Simulation summary

Within r2SCAN, AgAuAlGaSe$_4$ (I$\bar{4}$, No. 82) is found to have a volume of 24.5 Å³/atom.
Within PET-MAD-S 1.6 (machine-learned potential), Sr$_6$Ca$_2$N$_4$Se (R3m, No. 160) ((0001) in-plane biaxial strain of +1.6%) is found to have a volume of 27.1 Å³/atom.
Within r2SCAN, AgCd$_2$InS$_4$ (I$\bar{4}$2m, No. 121) is found to have a volume of 25.0 Å³/atom.
Hf$_3$TaSe$_6$Te$_2$ (P2/m, No. 10) was studied in rVV10, where its volume equals 26.4 Å³/atom.
Within PBEsol, Ag$_3$CuCl$_4$ (I$\bar{4}$2m, No. 121) ((100) in-plane biaxial strain of +3.6%) is found to have a volume of 23.5 Å³/atom.
Within PET-OMat-S (machine-learned potential), Ba₂LaRuO₆ (P1̄) (remark: not the ground state) is found to have a volume of 16.1 Å³/atom. When it is measured, the volume is 15.59 Å³/atom (diffraction).
Within HSE06, ScSbSe (P4/nmm, No. 129) is found to have a volume of 23.9 Å³/atom.
Al$_5$N$_3$O$_3$ (Pmm2, No. 25) was studied in r2SCAN50, where its volume equals 11.0 Å³/atom.
TiCoCuGa (F-43m) (at 4 GPa) was studied in PBEsol, where its volume equals 12.2 Å³/atom.
Ba2SrLa3Ca6 (I4mm) (+3% biaxial strain in the (110) plane) was studied in optB88-vdW (remark: doubtful: it relaxed to a cell whose proportions differ from the given one's by over 8%), where its volume equals 42.5 Å³/atom.
Within MS2, CsKBrI (R3m, No. 160) is found to have a volume of 46.6 Å³/atom.
YLu$_3$Zn$_2$In$_2$ (P$\bar{4}$m2, No. 115) was studied in PET-OMat-S (machine-learned potential), where its volume equals 23.7 Å³/atom.